crystal; space group; case; theory; remark; result; experiment
ordered CdSi0.5Ge0.5N2; I-4; -; ωB97X; -; mean atomic volume 12.4 Å3/atom; -
magnesium yttrium selenide MgY4Se7; Cm; -; r2SCAN; without LO-TO splitting; maximum zone-center phonon frequency (no LO-TO splitting) 244 1/cm; -
rubidium cesium technetium oxide Rb2CsTcO4; I-4; -; HSE06; -; average electron effective mass 1.41 m₀; -
tricalcium dinitride; C2/m; -; PBEsol; -; formation energy -0.84 eV/atom; Ca3N2 (Ia-3): formation enthalpy = -439.3 kJ/mol, or -0.9106 eV/atom (single crystal, 298 K)
Zr-V-Zn compound Zr3V2Zn; P4/mmm; -; r²SCAN+D3(BJ)-ATM; "not the ground state; doubtful"; mean atomic volume 18.0 Å3/atom; -
LuCu4In; F-43m; -; BEEF-vdW; -; bulk modulus B0 96 GPa; -
ordered Cs0.5K0.5O; C2/c; -; r2SCAN; -; formation energy -1.13 eV/atom; -
AlB2N3; I-4m2; biaxial ε∥ = +0.75%, (110) plane; TASK; -; computed direct band gap 4.740 eV; -
zircon-type hafnium orthosilicate; -; -; DD-r²SCANH; -; computed band gap 8.42 eV; HfSiO4 (amorphous): band gap = 6.0 eV
Ag4SrAs2; R-3m; -; r2SCAN; -; mean atomic volume 21.0 Å3/atom; -
KMgBN2; I-4m2; -; PET-OMAD-S (machine-learned potential); without LO-TO splitting; maximum zone-center phonon frequency (no LO-TO splitting) 1666 1/cm; -
CsSeO4; P-1; -; HSE06; -; Debye temperature derived from elastic moduli 150.4 K; -
Sc-Zr-Zn compound ScZrZn; P4/nmm; -; HSE06; -; "stiffness matrix element C33 109.7 GPa; stiffness matrix element C44 77.69 GPa; Poisson's ratio νH in the Hill approximation 0.256; longitudinal wave velocity of the polycrystalline aggregate 5.253 km/s; speed of sound (shear waves, polycrystal) 3.010 km/s; Debye temperature derived from elastic moduli 361.8 K"; -
Ca-Pt-Ag compound Ca2Pt3Ag; R-3m; -; WC; -; computed band gap 0.00 eV; -
plumbic chloride; C2/c; at 4.5 GPa; evGW@r²SCAN; -; computed direct band gap 3.524 eV; -
HP1-silicon(IV) sulfide; -; -; rVV10; -; computed band gap 2.90 eV; -
NaAlPH; P6_3mc; at 10 GPa; PBEsol; without LO-TO splitting; maximum zone-center phonon frequency (no LO-TO splitting) 1743 1/cm; -
rubidium gold sulfide RbAuS2; P4/mbm; -; SevenNet-l3i5 (machine-learned potential); -; formation energy -0.59 eV/atom; -
Fe-Pd-Pt compound FePdPt2; P4/mmm; -0.75% [110] uniaxial strain; N12; -; "average DOS within approximately ±0.2 eV of the Fermi level 1.156 states/eV per atom; largest local spin magnetic moment μ_spin 3.032 μ_B; total energy per atom referenced to zero strain 0.681 meV per atom; uniaxial stress (tension positive) -2.009 GPa"; -
ScGa4N5; I4/m; -; mBJ; -; computed band gap 3.07 eV; -
zinc tantalum nitride ZnTa2N4; Fd-3m; -; PBEsol; -; computed band gap 0.21 eV; -
calcium platinum copper silicide CaPtCuSi2; I-4m2; -; HSE06; -; "average DOS within approximately ±0.2 eV of the Fermi level 0.349 states/eV per atom; G_Hill 53.51 GPa; Young's modulus (Voigt–Reuss–Hill average) 138.9 GPa; stiffness matrix element C11 191.1 GPa; stiffness matrix element C12 52.02 GPa; stiffness matrix element C13 86.91 GPa"; -
ordered LaInSe2.5S0.5; Cm; -; vdW-DF3-opt2; -; average electron effective mass 0.41 m₀; -
LaLiSTe; R-3m; +0.75% biaxial strain in the (10-10) plane; HSE12s; -; mean atomic volume 27.9 Å3/atom; -
MoSnO4; P213; -; PBEsol; without LO-TO splitting; maximum zone-center phonon frequency (no LO-TO splitting) 916 1/cm; MoSnO4 (P213): highest zone-centre phonon = 911 cm⁻¹ (nanostructure, Raman)
MgCd2S2Te; P3m1; at 1.5 GPa; PBEsol; -; computed band gap 0.15 eV; -
barium hafnium platinum oxide Ba2HfPtO6; Fm-3m; -; PBEsol; -; "G_Hill 98.94 GPa; Young's modulus (Voigt–Reuss–Hill average) 250.7 GPa; highest Γ-point phonon frequency of the simulation cell 789.3 1/cm; Poisson's ratio νH in the Hill approximation 0.267; longitudinal wave velocity of the polycrystalline aggregate 5.824 km/s; speed of sound (shear waves, polycrystal) 3.284 km/s"; -
ErSF; P4/nmm; -; SOGGA; not the ground state; "average DOS within approximately ±0.2 eV of the Fermi level 2.111 states/eV per atom; electron spin polarization in an energy window around EF -93.77 %; largest local spin magnetic moment μ_spin 2.729 μ_B"; -
Ca-La-Ru-Sn compound CaLaRu2Sn2; P4mm; biaxial ε∥ = +4.5%, (001) plane; HSE12s; -; softest optical mode frequency at q = 0 (negative if unstable) 75.16 1/cm; -
Mg-Ni-Rh compound Mg4NiRh; Cmmm; -; r2SCAN; without LO-TO splitting; maximum zone-center phonon frequency (no LO-TO splitting) 318 1/cm; -
lithium lanthanum aluminum oxide Li2LaAlO4; I-42m; +2.4% biaxial strain parallel to (110), zero out-of-plane strain; PBEsol; -; "softest optical mode frequency at q = 0 (negative if unstable) 146.7 1/cm; ε∞ (isotropic average) 3.831; n_avg (long-wavelength limit, mean over directions) 1.957"; -
In5Al2P4As3; R3m; +2.4% biaxial strain parallel to (0001), zero out-of-plane strain; r²SCAN+D4; -; "total energy per atom referenced to zero strain 14.49 meV per atom; average of the two in-plane principal stresses (tension taken as positive) 3.664 GPa"; -